Computed values

crystal & space group & case & method & remark & result & experiment \\
\hline
HgGa$_{2}$As$_{2}$ & Cmmm & - & GGA-PBE & doubtful & DOS near E$_{F}$ (about ±0.2 eV) 0.370 states/eV per atom & - \\
Cd2V2O7 & C2/m & - & r2SCAN meta-GGA & - & volume per atom 14.1 Å³ per atom & Cd2V2O7 (P-1): volume = 12.79 Å³/atom (296 K, diffraction) \\
GaB2N2As & P3m1 & at 2.5 GPa & GGA-PBEsol & - & a-axis length 3.062 Å; cell parameter along the c axis 7.545 Å; density ρ 5.266 g/cm3; avg. NN distance r$_{NN}$ 1.767 Å; minimum first-shell distance around B 1.543 Å; longest B bond length in the first coordination shell 2.042 Å & - \\
2H-carborundum & - & started as wurtzite & GGA-PBE & - & density ρ 3.174 g/cm3; avg. NN distance r$_{NN}$ 1.892 Å; a-axis length 3.091 Å; cell parameter along the c axis 5.072 Å; shortest interatomic distance involving Si 1.892 Å & density = 3.2 g/cm³ (2H wurtzite, single crystal, X-ray density, X-ray diffraction), a = 3.082, c = 5.039 Å (α, hexagonal) \\
TiNbSi4 & Amm2 & +3% uniaxial strain along [001] & GGA-PBEsol & - & a-axis length 3.558 Å; unit-cell parameter b 3.502 Å; cell parameter along the c axis 13.99 Å; density ρ 4.824 g/cm3; avg. NN distance r$_{NN}$ 2.498 Å; minimum first-shell distance around Ti 2.565 Å & - \\
YSc$_{2}$N$_{3}$ & P-3m1 & - & GGA-PBEsol & without LO-TO splitting & highest phonon wavenumber at q = 0 (without LO–TO splitting) 616 cm^-1 & - \\
Si$_{4}$GeC$_{3}$ & P-43m & +1% uniaxial strain along [111] & LAK & - & theoretical VBM–CBM gap 0.00 eV & - \\
SnOS & P4/nmm & - & GGA-PBE & - & DOS near E$_{F}$ (about ±0.2 eV) 0.438 states/eV per atom & - \\
ordered MoSe$_{0.5}$Te$_{1.5}$ & P3m1 & +1.6% uniaxial strain along [0001], other dimensions held & rev-vdW-DF2 & - & theoretical VBM–CBM gap 0.65 eV & - \\
MnFePtNi & Pmmm & +2% biaxial strain in the (100) plane, other dimensions held & GGA-PBEsol & not the ground state & avg. NN distance r$_{NN}$ 2.591 Å; minimum first-shell distance around Fe 2.591 Å; longest Fe bond length in the first coordination shell 2.633 Å & - \\
PbSiP$_{2}$ & R3m & at 2 GPa & PBE0 & doubtful: the step to a band edge, which was taken from another method's bands, may not hold here & theoretical minimum direct band gap 2.120 eV & - \\
InGa$_{2}$P$_{3}$ & P3m1 & at 8 GPa & TASK & - & theoretical VBM–CBM gap 2.05 eV & - \\
m-hafnium(IV) oxide & - & - & DFT-LDA & - & theoretical VBM–CBM gap 3.98 eV & band gap = 5.7 eV (monoclinic) \\
SnPb$_{3}$C$_{2}$Ge$_{2}$ & P3m1 & - & GGA-PBE & - & density ρ 7.483 g/cm3; avg. NN distance r$_{NN}$ 2.450 Å; a-axis length 4.114 Å; cell parameter along the c axis 13.77 Å; average distance from the Pb site to its first coordination shell 2.430 Å & - \\
SnGeBi$_{2}$Te$_{5}$ & R3m & - & optB88-vdW & - & formation enthalpy -0.22 eV per atom & - \\
Co$_{2}$InSb & P2$_{1}$ & +1.5% uniaxial strain along [001], other dimensions held & GGA-PBEsol & doubtful: the average over energy may be far from the value at the Fermi level itself, and can even change the other way & DOS near E$_{F}$ (about ±0.2 eV) 0.619 states/eV per atom & - \\
Cs$_{4}$PdNiBi$_{4}$ & C2/m & - & GGA-PBEsol & - & formation enthalpy -0.32 eV per atom & - \\
In$_{2}$SSe$_{2}$ & P3m1 & at 1.5 GPa & PBE+D4 & - & volume per atom 23.8 Å³ per atom & - \\
Sn$_{2}$CdZnO$_{4}$ & P4/mmm & - & PBE+D3(BJ) & - & formation enthalpy -0.95 eV per atom & - \\
lanthanum oxyselenide & P-3m1 & +1% biaxial strain in the (10-10) plane, other dimensions held & r2SCAN meta-GGA & doubtful & m$_{e}$* 0.91 m_e & - \\
Nb$_{3}$Mn$_{8}$Al & P3m1 & - & PET-OMat-S (machine-learned potential) & - & volume per atom 12.9 Å³ per atom & - \\
half-Heusler TiNiSi & - & -3.6% biaxial strain in the (110) plane, other dimensions held & PET-MAD-S 1.6 (machine-learned potential) & - & strain energy 51.70 meV atom⁻¹; average in-plane normal stress (+ tensile, − compressive) -17.87 GPa & - \\
AlBNP & P-6m2 & +3% uniaxial strain along [11-20] & PBE0@PBE & - & theoretical minimum direct band gap 1.488 eV & - \\
InAuBr$_{2}$ & P3m1 & - & GGA-PBE & doubtful & DOS near E$_{F}$ (about ±0.2 eV) 0.080 states/eV per atom & - \\